Computed values

When Ba2InSi3 (Cm) (on the lattice of Ba2InGa3) is calculated with rev-vdW-DF2, the D(E) averaged from about 0.2 eV below to about 0.2 eV above EF is 0.574 states/eV per atom.
We ran HISS on Hf2RuN3 (No. 139) and found that its D(E) averaged from about 0.2 eV below to about 0.2 eV above EF is 0.139 states/eV per atom.
When Rh3Zn (No. 123) is calculated with LDA (VWN), the D(E) averaged from about 0.2 eV below to about 0.2 eV above EF is 1.171 states/eV per atom.
We ran vdW-DF-cx on MgPdZn2 (No. 123) and found that its D(E) averaged from about 0.2 eV below to about 0.2 eV above EF is 0.283 states/eV per atom and its Fermi velocity averaged over the Fermi surface is 11.21 10⁵ m/s.
When Pt3Al (No. 187) (on the lattice of Au3Al) is calculated with HISS, the D(E) averaged from about 0.2 eV below to about 0.2 eV above EF is 0.365 states/eV per atom.
When La2Ir (No. 164) is calculated with SOGGA, the D(E) averaged from about 0.2 eV below to about 0.2 eV above EF is 0.757 states/eV per atom, the Fermi velocity averaged over the Fermi surface is 4.207 10⁵ m/s, the orientationally averaged unscreened plasma frequency is 3.446 eV, the unscreened plasma energy in the basal plane is 3.481 eV, the free-carrier plasma energy in the c direction is 3.376 eV and the direction-averaged ρλ is 21.06 10⁻¹⁶ Ω m².
We ran revTPSS on Sn3Ge3Pb4 (R3m) and found that its D(E) averaged from about 0.2 eV below to about 0.2 eV above EF is 0.170 states/eV per atom.
When MoRu2Si (No. 123) is calculated with HSE06, the D(E) averaged from about 0.2 eV below to about 0.2 eV above EF is 0.354 states/eV per atom and the Fermi velocity averaged over the Fermi surface is 8.064 10⁵ m/s.
We ran HSE06 on Ti5Al (No. 65) and found that its D(E) averaged from about 0.2 eV below to about 0.2 eV above EF is 0.841 states/eV per atom.
We ran r2SCAN+rVV10 on InCu (Pmma) and found that its D(E) averaged from about 0.2 eV below to about 0.2 eV above EF is 0.240 states/eV per atom and its Fermi velocity averaged over the Fermi surface is 10.15 10⁵ m/s.
We ran PBEsol+SOC on Pd4CuGaP (No. 123) and found that its D(E) averaged from about 0.2 eV below to about 0.2 eV above EF is 0.443 states/eV per atom.
We ran TPSS on L21 TaCo2Al (-2.25% uniaxial strain along [110]) and found that its D(E) averaged from about 0.2 eV below to about 0.2 eV above EF is 0.239 states/eV per atom, its Fermi velocity averaged over the Fermi surface is 4.179 10⁵ m/s, its degree of spin polarisation around EF is 97.46 % and its largest atomic spin magnetic moment is 1.026 μ_B. Measurements on unstrained TaCo2Al (Fm-3m) find an ordered moment of 0.75 μB (for Co).